DFT results

1. Ru3ZrC (Pm-3m), +1.5% shear strain between [001] and [110]: PBE computed band gap 0.00 eV
2. Ni3PtTi4Si4 (Pm), +1.2% biaxial strain in the (001) plane: r²SCAN computed band gap 0.00 eV
3. Al2PAs (P3m1), -3% uniaxial strain along [0001], other dimensions held: GLLB-SC computed band gap 2.79 eV
4. VTiSi4 (P2/c): r²SCAN computed band gap 0.00 eV
5. ScSbSe2Te (R3m): PBE+D3(BJ) computed band gap 0.51 eV
6. HfSSe (P2/m), +1.5% biaxial strain in the (100) plane: r²SCAN+rVV10 computed band gap 0.75 eV
7. PtSn3Se8 (C2/m), +1% biaxial strain in the (001) plane, other dimensions held: HSE06@PBE computed band gap 0.93 eV
8. ZnMgTe2 (P-4m2): HSE06@PBE computed band gap 2.41 eV
9. wurtzite ZnTe (P6_3mc): HSE06@PBE computed band gap 1.94 eV; vs experiment: ZnTe (P63mc): band gap = 2.3 eV (nanostructure, micro-photoluminescence of single nanowires at room temperature)
10. CoNiSi4 (I41/amd), +0.8% uniaxial strain along [110]: PBE computed band gap 0.00 eV
11. GaTlZnO4 (R3m): PBE computed band gap 0.49 eV
12. MgZnO2 (P-4m2): HSE03 computed band gap 3.46 eV; vs experiment: Mg0.5Zn0.5O (alloy): band gap = 4.5 eV (film, metastable solid solution)
13. LiNaClI (R3m), at 0.5 GPa: HSE06@PBE computed band gap 4.19 eV
14. ZrAl2BaO6 (P4/mmm): LDA computed band gap 1.67 eV
15. rutile TiO2 (P4_2/mnm): GW (G₀W₀@PBE) computed band gap 3.09 eV; vs experiment: band gap = 3.0 eV (rutile)
16. MoZrSe2Te2 (P3m1): PBE+D3(BJ) computed band gap 0.00 eV
17. NbAlO4 (P-4m2), at 10 GPa: PBE computed band gap 2.29 eV
18. CuPt-ordered AlGaAs2, +0.75% uniaxial strain along [0001]: PBEsol0 (remark: doubtful: the k-mesh, or the interpolation on it, may be too coarse) computed band gap 2.27 eV
19. BaCl2 (Pnma), -1.2% biaxial strain in the (001) plane: GLLB-SC computed band gap 8.49 eV
20. Sb8Se3Te (P3m1): PBEsol computed band gap 0.00 eV
21. Hf3Se5S, free-standing 2D crystal: TPSS computed band gap 0.78 eV
22. VOBr, free-standing 2D crystal: HSE06 computed band gap 2.44 eV
23. Nb2Zr2HfN5 (R3m), at 4 GPa: r²SCAN computed band gap 0.00 eV
24. Sn2Hf2S7Se (Cm): HSE06@PBE computed band gap 0.92 eV
25. Al4GaP5 (Imm2): HSE06@PBE computed band gap 2.28 eV
26. hexagonal close-packed Tm, -3% biaxial strain in the (0001) plane: LDA computed band gap 0.00 eV; vs experiment: unstrained Tm (P63/mmc): band gap = 0 eV (a metal, no gap)
27. AlInN2 (R-3m), +1% biaxial strain in the (0001) plane: optB88-vdW computed band gap 1.38 eV; vs experiment: Al0.5In0.5N (alloy, wurtzite, P63mc): optical gap = 2.56 eV (film, sputtered on sapphire, degenerate n-type 10^20-10^21 cm-3, Burstein-Moss shifted)
28. Ge3Si (P-4m2): GW (G₀W₀@PBE) (remark: doubtful: the result may have an error that comes from the set-up or the analysis) computed band gap 0.00 eV
29. Co3PtGeSi3 (Pm), +1.2% biaxial strain in the (001) plane: r²SCAN computed band gap 0.00 eV
30. HfSn2S6 (P-3m1), -1% biaxial strain in the (0001) plane: GLLB-SC computed band gap 2.17 eV
31. MnNaO2 (P-1), +0.5% uniaxial strain along [001]: PBE computed band gap 1.65 eV
32. InAgNa2F6 (Fm-3m): HSE06@PBE computed band gap 2.73 eV